Crystal; Space group; Functional; Volume [Å³ per atom]; experiment
Cs3Pb2MgF9; P-3m1; DFT (r2SCAN); 19.2; -
MgPdAg14; Amm2; DFT (r2SCAN); 17.1; -
Lu(SeO3)F; P21/m; DFT (r2SCAN); 16.0; -
Mg2Pd9Bi; P4/mmm; DFT (r2SCAN); 15.9; -
Y2ZrIr4Ge3; P-4m2; DFT (r2SCAN); 18.5; -
TlHg2Br5; Cmcm; r2SCAN+rVV10; 31.8; -
Ba3Sr3Sb2N2; P63/mmc; r2SCAN+rVV10; 30.0; -
LaAcIn2Se4; P2/m; r2SCAN+rVV10; 32.4; -
DyCo5P3; Pnma; DFT (r2SCAN); 12.0; -
MgAg4As2; R-3m; DFT (r2SCAN); 18.5; -
Hf3Fe5P4; Pm; DFT (r2SCAN); 13.3; -
Nb7V; I4/mmm; DFT (r2SCAN); 17.6; -
Ta3Ir; Pm-3n; DFT (r2SCAN); 17.0; -
Ca2Ta2O7; Cmcm; DFT (r2SCAN); 13.4; Ca2Ta2O7 (Fd-3m): volume 12.67 Å³/atom (diffraction)
TiCr2Pt9; P4/mmm; DFT (r2SCAN); 14.9; -
YCo2Si; Cmcm; DFT (r2SCAN); 15.4; -
Mg3AgZn8; P3m1; DFT (r2SCAN); 15.7; -
CsPu2Br6; P-31m; r2SCAN+U; 44.8; -
YPtCuSn2; I-4m2; DFT (r2SCAN); 21.3; -
La4Ga2O; I4/mmm; DFT (r2SCAN); 27.8; -
Zr6C4P; Cmcm; DFT (r2SCAN); 14.9; -
Ca2Au4Al3; Cmce; DFT (r2SCAN); 19.5; -
In2S3; P21/m; DFT (r2SCAN); 25.4; In2S3 (R-3c): volume 21.83 Å³/atom (diffraction)
Y2Mg; Cmcm; DFT (r2SCAN); 29.5; -